Compound & Symmetry & Case & experiment & Theory & Calculated smallest direct gap [eV] \\
\hline
Al$_6$N$_5$P & #8 & - & - & HSE & 1.615 \\
YScGa$_4$N$_6$ (yttrium scandium gallium nitride) & #8 & (001) biaxial strain, ε = +2.4% & - & HSE & 3.353 \\
indium gallium aluminum antimonide (InGaAl2Sb4) & Cm & - & - & PBE+D3(BJ) & 0.200 \\
In$_2$AlAs$_2$Sb & #156 & pressure: 3 GPa & - & B3LYP & 0.620 \\
Cd$_2$Zn$_3$S$_3$Se$_2$ & #160 & biaxially strained by +1.6% in the (0001) plane, cell otherwise fixed & - & r2SCAN+rVV10 & 1.662 \\
cadmium telluride (CdTe) & #186 & - & CdTe (F-43m): band gap 1.45 eV (298 K) & LDA & 0.724 \\
HZO (HfZrO$_4$) & #115 & under uniaxial strain of +3% in the [110] direction, other dimensions fixed & - & WC & 4.025 \\
InGa$_3$Al$_2$N$_6$ (indium gallium aluminum nitride) & #8 & +2% uniaxial strain parallel to [100] & - & PBE0@PBE & 3.526 \\
Li2O & Pn-3m & - & - & HSE & 4.731 \\
wurtzite gallium nitride & #186 & +1.2% uniaxial strain parallel to [1-100] & unstrained GaN (wurtzite, P63mc): band gap 3.4 eV (at Γ) & HSE06@PBE & 3.134 \\
zincblende indium phosphide & - & -0.5% uniaxial strain parallel to [110] & unstrained InP (sphalerite, F-43m): band gap 1.35 eV (at Γ) & PBE0 & 1.993 \\
LaTa$_3$O$_9$ (lanthanum tantalum oxide) & #12 & +1.6% uniaxial strain parallel to [001] & - & HSE06@PBE & 4.361 \\
vacancy-ordered double perovskite rubidium hexachlorotellurate & - & - & - & PBE0@PBE & 4.311 \\
Cd$_4$SeTe$_3$ & #160 & - & - & r²SCAN & 0.783 \\
SnSi$_3$O$_8$ & #12 & - & - & PBE0@PBE & 6.387 \\
Zn$_4$S$_2$SeTe & #156 & - & - & GGA-PBEsol & 0.239 \\
CuAu-ordered GaAlN$_2$ & - & (110) biaxial strain, ε = -1.5% & - & HSE & 4.247 \\
Y2TaNbO8 & P2 & at 12 GPa & - & GGA-PBEsol & 3.867 \\
Sn$_2$ZnO$_3$ (tin zinc oxide) & - & two-dimensional structure & - & HSE03 & 3.010 \\
LaSc2BiO6 & R32 & on the lattice of LaTi2BiO6 & - & GGA-PBEsol & 1.741 \\
MoWS$_4$ (molybdenum tungsten sulfide) & #187 & (0001) biaxial strain, ε = +1% & unstrained MoWS4 (alloy, P63/mmc): smallest direct gap 1.85 eV (photoluminescence) & HSE & 1.869 \\
GeSi$_3$O$_8$ & #81 & (001) biaxial strain, ε = +1.5% & - & HSE06@PBE & 7.149 \\
InGaAlN3 & Cmc21 & +1% biaxial strain in the (010) plane & - & HSE06@PBE & 2.531 \\
Tl$_3$AsO$_3$ & #160 & - & - & GGA-PBEsol & 1.877 \\